First-principles data

[r2SCAN+rVV10] KGe3P3 in Pnma, #62: density ρ = 3.47 g cm⁻³, decomposition energy ΔEd (compound minus competing phases) = -13 meV atom⁻¹, cohesive energy per atom = 3.65 eV/atom
[HSE06] BiFeCl4 in P4/nnc, #126: calculated band gap = 3.18 eV
[PBEsol] BaLaPd4GeSi3 in P21/m, #11: E_form = -0.84 eV/atom
[r2SCAN] CaPd9Hg2 in Fmmm, #69: shear modulus G = 37 GPa, Young's modulus of elasticity = 103 GPa
[r2SCAN+rVV10] Ba11Ga9C60 in Amm2: density ρ = 3.87 g cm⁻³, decomposition energy ΔEd (compound minus competing phases) = 64 meV atom⁻¹, cohesive energy per atom = 6.57 eV/atom, DOS at EF = 0.27 per eV per atom
[r2SCAN] ordered Sn0.25Ge0.5Si0.25 in Pc, #7, neutral Sn vacancy: change in total supercell magnetisation on introducing a vacancy = 0.00 Bohr magnetons
[DD-r2SCANH with spin-orbit coupling] MgTiGe3O9 in P-1, #2: calculated band gap = 5.63 eV
[r2SCAN+rVV10] ordered Ge0.75Si0.25 in P3m1, #156: density ρ = 4.68 g cm⁻³, decomposition energy ΔEd (compound minus competing phases) = 25 meV atom⁻¹, cohesive energy per atom = 4.23 eV/atom
[r2SCAN] RhInBi in Fmmm, #69: mean atomic volume = 21.4 Å^3/atom
[r2SCAN] Cs8RaTi2O9 in P1, #1: bulk elastic modulus = 25 GPa
[r2SCAN] Cu2MoTe4 in I-42m, #121: E_form = -0.15 eV/atom
[r2SCAN+rVV10] Ta3Ru8Al3Sn2 in Pm-3m: net spin moment = 0.00 Bohr magnetons per atom
[r2SCAN] Ni2GaSi3 in Pn-3m, #224: shear modulus G = 73 GPa, Young's modulus of elasticity = 191 GPa
[r2SCAN] Co3Ni in P63/mmc, (10-10) surface: E_vac − EF = 4.76 eV
[r2SCAN] YReB4 in Pbam: shear modulus G = 204 GPa, Young's modulus of elasticity = 475 GPa
[r2SCAN+rVV10] KPt4Ga3 in P4/mmm: decomposition energy ΔEd (compound minus competing phases) = 91 meV atom⁻¹, DOS at EF = 0.36 per eV per atom
[r2SCAN] CsBeNbSe4 in I-4, #82: shear modulus G = 9 GPa, Young's modulus of elasticity = 22 GPa
[r2SCAN] KNaUSiO6 in P42/m, #84, element: O: O vacancy formation energy E_vac at the surface = 2.04 eV
[r2SCAN] kyawthuite (BiSbO4) in C2/c: mean atomic volume = 13.2 Å^3/atom [observed: volume 12.86 Å³/atom (293 K, diffraction)]
[r2SCAN] Zr5Sn3O in P63/mcm, #193: shear modulus G = 67 GPa, Young's modulus of elasticity = 172 GPa
[HSE06] Bi2Sn2O7 in P41212, #92: calculated band gap = 3.75 eV [observed: Bi2Sn2O7 (phase not stated): optical gap 2.75 eV (Tauc plot, hydrothermal powder, UV-vis diffuse reflectance)]
[r2SCAN (on a learned potential's structures, which DFT didn't relax again where its forces were small, with any size correction from that potential's own relaxations)] BeB2O4 in P1, #1, ion: Cu, by: interstitial, directions: 1 (remark: here with no correction for the supercell's size): interstitial Cu migration barrier along the lowest-energy path = 4.51 eV
[r2SCAN+rVV10] ordered AlSb0.5As0.5 (11-20) in R3m, #160: surface energy σ = 0.77 J m⁻²
[r2SCAN] NaGaSi (001) in P4/nmm, #129: E_vac − EF = 2.45 eV